Calculated properties

crystal	symmetry	case	functional	remark	result	measured
B1 KBr	-	at 3 GPa	DFT-PBE	-	shear modulus (VRH average) 9.81 GPa; modulus of elasticity (Hill average) 26.24 GPa; elastic constant C11 63.65 GPa; elastic constant C12 8.39 GPa; elastic constant C44 4.05 GPa	KBr (Fm-3m) at ambient pressure: C11 = 34.2 GPa (293 K), C12 = 5.7 GPa (295 K), C44 = 5.13 GPa (single crystal, 300 K); KBr (cubic, Fm-3m) at ambient pressure: Young's modulus = 26.9 GPa (single crystal); KBr (rocksalt, Fm-3m) at ambient pressure: shear modulus = 7.2 GPa
tetragonal NbP	I41md	-	DFT-PBEsol	-	shear modulus (VRH average) 115.4 GPa; modulus of elasticity (Hill average) 291.0 GPa; elastic constant C11 347.7 GPa; elastic constant C12 166.9 GPa; elastic constant C13 134.2 GPa; elastic constant C33 279.6 GPa	C11 = 350 GPa (tetragonal non-centrosymmetric, single crystal, 77 K, ultrasound pulse-echo), C33 = 280 GPa (tetragonal, 1.8 K, ultrasound pulse-echo with density)
trigonal AlBP2	P3m1	+0.5% biaxial strain in the (11-20) plane	DFT-PBEsol	-	shear modulus (VRH average) 71.81 GPa; modulus of elasticity (Hill average) 175.4 GPa; energy difference ΔE with respect to the unstrained lattice 0.661 meV per atom; average in-plane stress (tensile positive) 1.362 GPa; Poisson's ratio (Voigt–Reuss–Hill average) 0.221	-
wurtzite CdTe	-	-	DFT-PBEsol	-	shear modulus (VRH average) 13.59 GPa; modulus of elasticity (Hill average) 36.77 GPa; ΔE relative to the ZB phase 4.15 meV per atom; Poisson's ratio (Voigt–Reuss–Hill average) 0.353; polycrystalline longitudinal sound velocity 3.210 km s⁻¹	CdTe (F-43m): shear modulus = 14 GPa (polycrystal, 298 K), Young's modulus = 38 GPa (polycrystal, 298 K), longitudinal speed of sound = 3.08 km/s; CdTe (zincblende, F-43m): Poisson's ratio = 0.41
wurtzite AlN	-	-0.5% biaxial strain in the (0001) plane	DFT-PBEsol	-	shear modulus (VRH average) 119.9 GPa; modulus of elasticity (Hill average) 301.6 GPa; elastic constant C11 388.8 GPa; elastic constant C12 144.5 GPa; elastic constant C13 109.1 GPa	unstrained AlN (P63mc): shear modulus = 131 GPa (ceramic, average over several tests, plate impact tests), C13 = 100 GPa; unstrained AlN (hexagonal, P63mc): Young's modulus = 350 GPa (ceramic); unstrained AlN (wurtzite, P63mc): C11 = 411 GPa (single crystal, Brillouin scattering), C12 = 149 GPa (298 K)
tetragonal ordered Ti0.5Hf0.5C	I41/amd	-	PET-OMAD-S (machine-learned potential)	-	shear modulus (VRH average) 157.9 GPa; modulus of elasticity (Hill average) 392.1 GPa; elastic constant C11 527.1 GPa; elastic constant C12 112.1 GPa; elastic constant C13 115.9 GPa; elastic constant C33 536.4 GPa	-
rock-salt CaSe	Fm-3m	+2.4% biaxial strain in the (001) plane	DFT-PBEsol	-	shear modulus (VRH average) 31.84 GPa; modulus of elasticity (Hill average) 76.98 GPa; energy difference ΔE with respect to the unstrained lattice 10.20 meV per atom; average in-plane stress (tensile positive) 2.736 GPa; Poisson's ratio (Voigt–Reuss–Hill average) 0.209	-
fluorite CdF2	Fm-3m	-	DFT-PBEsol	-	shear modulus (VRH average) 31.70 GPa; modulus of elasticity (Hill average) 86.75 GPa; elastic constant C11 182.2 GPa; elastic constant C12 73.41 GPa; elastic constant C44 21.74 GPa	shear modulus = 33 GPa, C11 = 184 GPa (cubic), C12 = 66.2 GPa (fluorite, single crystal, 295 K), C44 = 21.7 GPa (fluorite, single crystal, 300 K, ultrasonic)
zinc-blende ZnSe	F-43m	-	DFT-PBEsol	-	shear modulus (VRH average) 28.72 GPa; modulus of elasticity (Hill average) 75.22 GPa; elastic constant C11 89.51 GPa; elastic constant C12 53.93 GPa; elastic constant C44 39.60 GPa	shear modulus = 29.1 GPa, Young's modulus = 71 GPa (polycrystal), C11 = 85.9 GPa (zinc blende), C12 = 48.8 GPa (cubic, 293 K), C44 = 44.1 GPa (298 K)
tetragonal ordered In0.5Ga0.5N	P-4m2	-	DFT-PBEsol	-	shear modulus (VRH average) 73.34 GPa; modulus of elasticity (Hill average) 190.7 GPa; elastic constant C11 281.4 GPa; elastic constant C12 61.37 GPa; elastic constant C13 131.3 GPa	-
tetragonal YTiSn	P4/nmm	-	DFT-PBEsol	-	shear modulus (VRH average) 37.28 GPa; modulus of elasticity (Hill average) 97.35 GPa; elastic constant C11 110.9 GPa; elastic constant C12 84.73 GPa; elastic constant C13 50.20 GPa; elastic constant C33 160.0 GPa	-
orthorhombic ordered Hf0.5Zr0.5TiN	Amm2	-	PET-OMAD-S (machine-learned potential)	-	shear modulus (VRH average) 121.8 GPa; modulus of elasticity (Hill average) 300.3 GPa; Poisson's ratio (Voigt–Reuss–Hill average) 0.233; polycrystalline longitudinal sound velocity 6.632 km s⁻¹; vt (polycrystal) 3.911 km s⁻¹; Debye characteristic temperature from elastic data 539.5 K	-
tetragonal Ti2RuAl	P4/mmm	-	MACE-MPA-0 (machine-learned potential)	-	shear modulus (VRH average) 47.25 GPa; modulus of elasticity (Hill average) 126.0 GPa; elastic constant C11 178.2 GPa; elastic constant C12 126.9 GPa; elastic constant C13 102.6 GPa; elastic constant C33 137.9 GPa	-
rock-salt PbTe	Fm-3m	-	DFT-PBEsol	-	shear modulus (VRH average) 27.31 GPa; modulus of elasticity (Hill average) 68.16 GPa; Poisson's ratio (Voigt–Reuss–Hill average) 0.248; polycrystalline longitudinal sound velocity 3.129 km s⁻¹; vt (polycrystal) 1.812 km s⁻¹	shear modulus = 23.1 GPa, Young's modulus = 56.9 GPa, Poisson's ratio = 0.26, longitudinal speed of sound = 2900 m/s (NaCl type), transverse speed of sound = 1600 m/s (NaCl type)
tetragonal ordered Si0.5Ge0.25Sn0.25	P-4m2	-	DFT-PBEsol	-	shear modulus (VRH average) 45.46 GPa; modulus of elasticity (Hill average) 112.0 GPa; elastic constant C11 135.9 GPa; elastic constant C12 23.98 GPa; elastic constant C13 47.38 GPa; elastic constant C33 115.7 GPa	-
cubic SrF2	Fm-3m	at 3 GPa	PET-OMAD-S (machine-learned potential)	-	shear modulus (VRH average) 36.88 GPa; modulus of elasticity (Hill average) 96.31 GPa; elastic constant C11 136.5 GPa; elastic constant C12 55.61 GPa; elastic constant C44 34.68 GPa; Poisson's ratio (Voigt–Reuss–Hill average) 0.306	SrF2 (Fm-3m) at ambient pressure: Young's modulus = 89.8 GPa (260 K, Hill average of single-crystal elastic constants), C11 = 125 GPa (single crystal, 298 K, adiabatic); SrF2 (cubic, Fm-3m) at ambient pressure: shear modulus = 35 GPa (293 K, polycrystal average from single-crystal data), Poisson's ratio = 0.29 (293 K, polycrystal average from single-crystal data); SrF2 (fluorite, Fm-3m) at ambient pressure: C12 = 43.05 GPa (single crystal, 300 K, ultrasonic), C44 = 31.28 GPa (single crystal, 300 K, ultrasonic)
alpha-Mg	-	-	PET-OMAD-S (machine-learned potential)	-	shear modulus (VRH average) 19.65 GPa; modulus of elasticity (Hill average) 49.77 GPa; elastic constant C11 62.88 GPa; elastic constant C12 25.17 GPa; elastic constant C13 18.92 GPa; elastic constant C33 67.69 GPa	shear modulus = 17 GPa (hcp), Young's modulus = 45 GPa (hexagonal), C11 = 59.7 GPa (hcp, single crystal, 298 K), C12 = 25.7 GPa (hexagonal, single crystal, 298 K, adiabatic), C13 = 21.7 GPa (hexagonal, single crystal, 293 K, ultrasonic), C33 = 58.7 GPa (hexagonal, single crystal)
rock-salt ScSb	Fm-3m	at 3 GPa	PET-OMAD-S (machine-learned potential)	-	shear modulus (VRH average) 38.75 GPa; modulus of elasticity (Hill average) 100.6 GPa; elastic constant C11 201.5 GPa; elastic constant C12 23.82 GPa; elastic constant C44 20.53 GPa; Poisson's ratio (Voigt–Reuss–Hill average) 0.298	-
trigonal Ti4Mo2CN	P-3m1	-	SevenNet-0 (machine-learned potential)	doubtful: it relaxed to a cell whose proportions differ from the given one's by over 8%	shear modulus (VRH average) 60.49 GPa; modulus of elasticity (Hill average) 165.4 GPa; elastic constant C11 324.6 GPa; elastic constant C12 180.3 GPa; elastic constant C13 139.0 GPa; elastic constant C33 304.8 GPa	-
CsCl-type CsBr	Pm-3m	-	DFT-PBEsol	-	shear modulus (VRH average) 9.53 GPa; modulus of elasticity (Hill average) 23.83 GPa; elastic constant C11 31.20 GPa; elastic constant C12 8.25 GPa; elastic constant C44 8.42 GPa; highest Γ-point phonon frequency of the simulation cell 75.31 1/cm	shear modulus = 8.85 GPa (CsCl structure, polycrystal, 298 K, Voigt-Reuss-Hill average of single-crystal constants, from single-crystal elastic constants), Young's modulus = 22 GPa, C11 = 31 GPa (single crystal, 293 K, ultrasonic), C12 = 8.07 GPa (CsCl type, single crystal, 298 K), C44 = 7.5 GPa (CsCl structure, single crystal, 298 K, adiabatic, ultrasonic)
alpha-CaF2	-	at 8 GPa	PET-OMAD-S (machine-learned potential)	-	shear modulus (VRH average) 50.81 GPa; modulus of elasticity (Hill average) 133.2 GPa; elastic constant C11 206.4 GPa; elastic constant C12 72.82 GPa; elastic constant C44 42.26 GPa; Poisson's ratio (Voigt–Reuss–Hill average) 0.311	CaF2 (Fm-3m) at ambient pressure: Young's modulus = 110 GPa (295.5 K, Hill average of single-crystal constants), C11 = 163.57 GPa (single crystal), C12 = 46 GPa (293 K), Poisson's ratio = 0.28 (single crystal, typical value); CaF2 (fluorite, Fm-3m) at ambient pressure: shear modulus = 44.4 GPa, C44 = 33.9 GPa (single crystal, 298 K)
tetragonal AlB2As3	I-4m2	-	PW91	-	shear modulus (VRH average) 74.91 GPa; modulus of elasticity (Hill average) 180.3 GPa; elastic constant C11 211.7 GPa; elastic constant C12 24.91 GPa; elastic constant C13 59.43 GPa	-
monoclinic ordered BaMg2Sb1.5As0.5	Cm	-	DFT-PBEsol	-	shear modulus (VRH average) 27.37 GPa; modulus of elasticity (Hill average) 67.28 GPa; highest Γ-point phonon frequency of the simulation cell 270.4 1/cm; mixing enthalpy with respect to P-3m1 BaMg2Sb2 and P-3m1 BaMg2As2 12.40 meV per atom; Poisson's ratio (Voigt–Reuss–Hill average) 0.229; polycrystalline longitudinal sound velocity 4.184 km s⁻¹	-
anatase TiO2	I41/amd	at 5 GPa	PET-OMAD-S (machine-learned potential)	-	shear modulus (VRH average) 56.69 GPa; modulus of elasticity (Hill average) 155.2 GPa; elastic constant C11 399.3 GPa; elastic constant C12 148.6 GPa; elastic constant C13 155.6 GPa; elastic constant C33 189.8 GPa	TiO2 (P42/mnm) at ambient pressure: shear modulus = 111.5 GPa (polycrystal, 298 K, density 4250 kg/m3, read from graph); TiO2 (tetragonal) at ambient pressure: Young's modulus = 283 GPa